Simulation summary

Pt₂Hf₂Sr (space group I4/mmm)
functional: r²SCAN
mass per unit volume: 11.86 g/cc
mean distance to the closest neighbouring atom: 2.859 Å
unit-cell parameter a: 4.627 Å
c-axis length: 10.92 Å
mean Hf-site bond distance (CN = 4): 2.687 Å

Al₄AgNiIr₂ (space group Cmmm)
functional: r²SCAN
mass per unit volume: 10.03 g/cc
mean distance to the closest neighbouring atom: 2.574 Å
unit-cell parameter a: 6.051 Å
lattice constant b: 12.34 Å
c-axis length: 2.923 Å
mean Ag-site bond distance (CN = 8): 2.713 Å

Ni₂Sc₂Te (space group P6̄m2)
functional: GGA-PBEsol
mass per unit volume: 5.922 g/cc
mean distance to the closest neighbouring atom: 2.610 Å
unit-cell parameter a: 3.930 Å
c-axis length: 7.019 Å
mean Sc-site bond distance (CN = 9): 2.837 Å

BAl₃N₂As₂ (space group P3m1)
functional: r²SCAN
mass per unit volume: 3.795 g/cc
mean distance to the closest neighbouring atom: 1.992 Å
unit-cell parameter a: 3.430 Å
c-axis length: 11.58 Å
mean B-site bond distance (CN = 3): 2.031 Å

GaPd₅Se (space group P4/mmm)
functional: r²SCAN
mass per unit volume: 10.20 g/cc
mean distance to the closest neighbouring atom: 2.616 Å
unit-cell parameter a: 3.985 Å
c-axis length: 6.975 Å
mean Ga-site bond distance (CN = 12): 2.757 Å

TaW2Ru (space group F-43m)
functional: r²SCAN
mass per unit volume: 17.08 g/cc
mean distance to the closest neighbouring atom: 2.738 Å
unit-cell parameter a: 6.322 Å
mean W-site bond distance (CN = 8): 2.738 Å

Ce₂O₂S (space group P3̄m1)
functional: GGA-PBEsol
mass per unit volume: 6.480 g/cc
mean distance to the closest neighbouring atom: 2.454 Å
unit-cell parameter a: 3.902 Å
c-axis length: 6.691 Å
mean Ce-site bond distance (CN = 4): 2.337 Å
experimental value: density 5990 kg/m³, a = 4.001, c = 6.888 Å (trigonal oxysulphide, 0.072 K, neutron powder diffraction)

Ta₂Mg₂O₇ (space group Fd3̄m)
functional: r²SCAN
mass per unit volume: 6.571 g/cc
mean distance to the closest neighbouring atom: 2.022 Å
unit-cell parameter a: 10.18 Å
mean Mg-site bond distance (CN = 2): 2.205 Å

SnNiLa (space group P4/nmm)
functional: GGA-PBEsol
mass per unit volume: 7.940 g/cc
mean distance to the closest neighbouring atom: 2.689 Å
unit-cell parameter a: 4.458 Å
c-axis length: 6.657 Å
mean Sn-site bond distance (CN = 4): 2.617 Å

CdK₂RbCsAs₂ (space group R3m)
functional: r²SCAN
mass per unit volume: 3.123 g/cc
mean distance to the closest neighbouring atom: 3.101 Å
unit-cell parameter a: 5.906 Å
c-axis length: 29.51 Å
mean Cd-site bond distance (CN = 2): 2.481 Å

Pt2ZnAl (space group P4/mmm)
functional: r²SCAN
mass per unit volume: 14.08 g/cc
mean distance to the closest neighbouring atom: 2.676 Å
unit-cell parameter a: 3.999 Å
c-axis length: 3.558 Å
mean Zn-site bond distance (CN = 12): 2.727 Å

Al₃PTe₂ (space group I4/mmm)
functional: GGA-PBEsol
mass per unit volume: 4.646 g/cc
mean distance to the closest neighbouring atom: 2.578 Å
unit-cell parameter a: 3.824 Å
c-axis length: 17.95 Å
mean Al-site bond distance (CN = 6): 2.829 Å

PbZn4S2Se3 (space group R3m)
functional: HSE
mass per unit volume: 5.218 g/cc
mean distance to the closest neighbouring atom: 2.461 Å
unit-cell parameter a: 4.019 Å
c-axis length: 52.53 Å
mean Pb-site bond distance (CN = 4): 2.856 Å

LuRb₃Br₅Cl (space group P1)
functional: r²SCAN
mass per unit volume: 3.703 g/cc
mean distance to the closest neighbouring atom: 2.872 Å
unit-cell parameter a: 7.654 Å
lattice constant b: 8.073 Å
c-axis length: 8.290 Å
mean nearest-neighbour (NN) separation for chlorine: 2.565 Å

Zn₂Mg₂TeS₃ (space group Cm)
functional: r²SCAN
mass per unit volume: 3.587 g/cc
mean distance to the closest neighbouring atom: 2.412 Å
unit-cell parameter a: 13.52 Å
lattice constant b: 4.020 Å
c-axis length: 6.985 Å
angle between the a and c axes of the conventional cell: 100.5 deg

Al₂GaHf (space group P4/mmm)
functional: r²SCAN
mass per unit volume: 7.542 g/cc
mean distance to the closest neighbouring atom: 2.864 Å
unit-cell parameter a: 4.054 Å
c-axis length: 4.047 Å
mean Ga-site bond distance (CN = 12): 2.865 Å

GaScF₆ (space group Fm3̄m)
functional: HSE
mass per unit volume: 3.196 g/cc
mean distance to the closest neighbouring atom: 1.904 Å
unit-cell parameter a: 7.804 Å
mean Ga-site bond distance (CN = 6): 1.889 Å

Al₃RhY₃Ge₂ (space group P6̄2m)
functional: r²SCAN
mass per unit volume: 5.592 g/cc
mean distance to the closest neighbouring atom: 2.744 Å
unit-cell parameter a: 6.951 Å
c-axis length: 4.229 Å
mean Rh-site bond distance (CN = 9): 2.720 Å

GaIn2As2Sb (space group P3m1)
functional: r²SCAN
mass per unit volume: 5.487 g/cc
mean distance to the closest neighbouring atom: 2.624 Å
unit-cell parameter a: 4.325 Å
c-axis length: 10.66 Å
mean In-site bond distance (CN = 4): 2.683 Å

InYNa₂O₄ (space group P2/m)
functional: r²SCAN
mass per unit volume: 4.981 g/cc
mean distance to the closest neighbouring atom: 2.292 Å
unit-cell parameter a: 5.710 Å
lattice constant b: 3.330 Å
c-axis length: 5.828 Å
angle between the a and c axes of the conventional cell: 109.3 deg

gamma′-Ni₄N
functional: r²SCAN
mass per unit volume: 8.216 g/cc
mean distance to the closest neighbouring atom: 1.998 Å
unit-cell parameter a: 3.691 Å
average distance from the Ni site to its first coordination shell: 2.355 Å
experimental value: a = 3.72 Å (cubic, Fe4N type)

HfGeO₄ (space group I4₁/amd)
functional: r²SCAN
mass per unit volume: 7.515 g/cc
mean distance to the closest neighbouring atom: 1.804 Å
unit-cell parameter a: 6.671 Å
c-axis length: 6.258 Å
Ge–neighbour distance averaged over the 4 closest atoms: 1.742 Å

GaAl₂PdSr₂ (space group P6̄m2)
functional: GGA-PBEsol
mass per unit volume: 4.459 g/cc
mean distance to the closest neighbouring atom: 2.797 Å
unit-cell parameter a: 4.338 Å
c-axis length: 9.263 Å
Ga–neighbour distance averaged over the 3 closest atoms: 2.505 Å
Al–neighbour distance averaged over the 3 closest atoms: 2.505 Å

Cd₂PbTe₃ (space group Imm2)
functional: r²SCAN
mass per unit volume: 5.756 g/cc
mean distance to the closest neighbouring atom: 2.885 Å
unit-cell parameter a: 4.685 Å
lattice constant b: 14.74 Å
c-axis length: 6.808 Å
average distance from the Te site to its first coordination shell: 2.900 Å

pyrite-type GeO₂
functional: r²SCAN
mass per unit volume: 6.690 g/cc
mean distance to the closest neighbouring atom: 1.921 Å
unit-cell parameter a: 4.701 Å
mean Ge-site bond distance (CN = 6): 1.921 Å
experimental value: GeO2 (phase not stated): density 4.25 g/cm³

BiCsSeTe (space group R3m)
functional: r²SCAN
mass per unit volume: 6.022 g/cc
mean distance to the closest neighbouring atom: 3.193 Å
unit-cell parameter a: 4.482 Å
c-axis length: 26.07 Å
mean Cs-site bond distance (CN = 6): 3.721 Å

Sr2PbO4 (space group I4/mmm)
functional: HSE
mass per unit volume: 6.558 g/cc
mean distance to the closest neighbouring atom: 2.188 Å
unit-cell parameter a: 4.235 Å
c-axis length: 12.60 Å
mean Pb-site bond distance (CN = 6): 2.120 Å

Au5AgZn (space group P4/mmm)
functional: r²SCAN
mass per unit volume: 15.43 g/cc
mean distance to the closest neighbouring atom: 2.692 Å
unit-cell parameter a: 4.078 Å
c-axis length: 7.494 Å
mean Zn-site bond distance (CN = 8): 2.615 Å

TiNb7 (space group P4/mmm)
functional: r²SCAN
mass per unit volume: 8.096 g/cc
mean distance to the closest neighbouring atom: 2.850 Å
unit-cell parameter a: 4.659 Å
c-axis length: 6.597 Å
mean Nb-site bond distance (CN = 8): 2.853 Å

Ag2CdSnS4 (space group I-42m)
functional: r²SCAN
mass per unit volume: 4.861 g/cc
mean distance to the closest neighbouring atom: 2.470 Å
unit-cell parameter a: 5.741 Å
c-axis length: 11.92 Å
mean Cd-site bond distance (CN = 4): 2.565 Å
experimental value: Ag2CdSnS4 (orthorhombic, Cmc21): density 4.9521 g/cm³ (X-ray density)

LaTaAsO (space group P4/nmm)
functional: GGA-PBEsol
mass per unit volume: 9.055 g/cc
mean distance to the closest neighbouring atom: 2.505 Å
unit-cell parameter a: 4.014 Å
c-axis length: 9.352 Å
mean As-site bond distance (CN = 4): 2.657 Å

Al₂Se₂S (space group Cm)
functional: r2SCAN+D3(BJ)
mass per unit volume: 3.734 g/cc
mean distance to the closest neighbouring atom: 2.357 Å
unit-cell parameter a: 19.52 Å
lattice constant b: 3.687 Å
c-axis length: 6.377 Å
angle between the a and c axes of the conventional cell: 109.0 deg